Na2TiWN4 (space group I-4) by r²SCAN+SOC => volume 14.7 Å³/atom
InGa5Te3Se3 (space group Cm, monoclinic), at a pressure of 1 GPa by PET-OMat-S+D3(BJ) (machine-learned potential) => volume 26.8 Å³/atom
Pb3HgSSe3 (space group Cm, monoclinic) by PBEsol => volume 27.7 Å³/atom
PtAuAs2 (space group P-3m1, trigonal) by rMS-RPBEl => volume 19.0 Å³/atom
C7H5IO2 (space group P2_1, monoclinic), at a pressure of 4.5 GPa by HSE06+D3(BJ) => volume 9.7 Å³/atom [measured: C7H5IO2 (P21) at ambient pressure: volume = 11.98 Å³/atom (153 K, diffraction)]
Pd2CuSn (space group P4/mmm, tetragonal) by HSE06 => volume 15.5 Å³/atom
EuPtAl2 (space group R3m, rhombohedral) by PBEsol => volume 21.5 Å³/atom
GeSSe (space group P2, monoclinic) by LDA => volume 22.5 Å³/atom
In2B2Al3As7 (space group R3m, rhombohedral) by r2SCAN => volume 21.9 Å³/atom
Zr3HfCN3 (space group P4/mmm, tetragonal) by MACE-MPA-0 (machine-learned potential) => volume 12.2 Å³/atom
MgLuCu2 (space group Fm-3m) by r2SCAN => volume 17.2 Å³/atom
PbHfS3 (space group R3c, rhombohedral) by r2SCAN => volume 23.8 Å³/atom [measured: PbHfS3 (Pnma): volume = 23.40 Å³/atom (diffraction)]